Simulation summary

MACE-MPA-0 (machine-learned potential) gives Ag2InMnO4 [C2/m, no. 12] a volume per atom of 14.4 Å³/atom. SevenNet-l3i5 (machine-learned potential) predicts that CuMgP [P6_3mc, no. 186] has a volume per atom of 15.3 Å³/atom. DFT-LDA gives AsMoSb [Cmc2_1, no. 36] a volume per atom of 19.0 Å³/atom. GGA-PBEsol gives AgAuPtY [I-4m2, no. 119] (uniaxial strain ∥ [001]: +1%) a volume per atom of 18.2 Å³/atom. HSE06 hybrid DFT gives Ti2Cr2C3 [C2/m] a volume per atom of 10.2 Å³/atom. GGA-PBEsol predicts that Si2Y2Zn [Immm, no. 71] has a volume per atom of 19.6 Å³/atom. As measured, SrBr2 (Pnma) has a volume of 37.65 Å³/atom (diffraction). TM gives strontium bromide (SrBr2) [Pnma, no. 62] a volume per atom of 34.0 Å³/atom. mBEEF gives S4Sc3Y [Pm-3m, no. 221] a volume per atom of 18.8 Å³/atom. r2SCAN meta-GGA gives Al2LaSiZn [I4mm, no. 107] a volume per atom of 19.4 Å³/atom. HSE06 hybrid DFT gives NbPd2Al [P4/mmm] a volume per atom of 15.0 Å³/atom. PET-MAD-S 1.6 (machine-learned potential) predicts that Ge2NbSi2W [C2/m, no. 12] has a volume per atom of 14.8 Å³/atom. r2SCAN+rVV10 predicts that Cu5Ni [P-6m2, no. 187] has a volume per atom of 11.1 Å³/atom.